{"formula": "ThNi4P2", "sg": "P42/mnm, no. 136", "xc": "DFT-r2SCAN", "E_form [eV/atom]": -0.78}
{"formula": "LiNiO2", "sg": "Cc, no. 9", "xc": "DFT-r2SCAN", "E_form [eV/atom]": -1.52, "experiment": "LiNiO2 (R-3m): formation enthalpy = -593.2 kJ/mol (powder, 298 K, high-temperature oxide melt drop solution calorimetry)"}
{"formula": "Cd2MnUO6", "sg": "C2/c, no. 15", "xc": "r²SCAN+U", "E_form [eV/atom]": -2.30}
{"formula": "cubic spinel ZnAl2S4", "xc": "r²SCAN+rVV10", "E_form [eV/atom]": -1.22}
{"formula": "Gd2NiPd3Sn2", "sg": "Pn-3m", "xc": "DFT-r2SCAN", "E_form [eV/atom]": -0.70}
{"formula": "CsHfTe3", "sg": "P63/mmc, no. 194", "xc": "DFT-r2SCAN", "E_form [eV/atom]": -1.01}
{"formula": "Mn2Cl5", "sg": "C2/m", "xc": "r²SCAN+rVV10", "E_form [eV/atom]": -1.50}
{"formula": "TcO(SO4)·H2O", "sg": "Cc, no. 9", "xc": "DFT-r2SCAN", "E_form [eV/atom]": -1.30}
{"formula": "Nb4CoP", "sg": "P4/mcc, no. 124", "xc": "DFT-r2SCAN", "E_form [eV/atom]": -0.45}
{"formula": "NiCr2TiO6", "sg": "R3, no. 146", "xc": "r²SCAN+U", "E_form [eV/atom]": -2.41}
{"formula": "LiAuI2", "sg": "P4222, no. 93", "xc": "r²SCAN+rVV10", "E_form [eV/atom]": -0.65}
{"formula": "LiCuF4", "sg": "P21/c", "xc": "r²SCAN+rVV10", "E_form [eV/atom]": -2.17}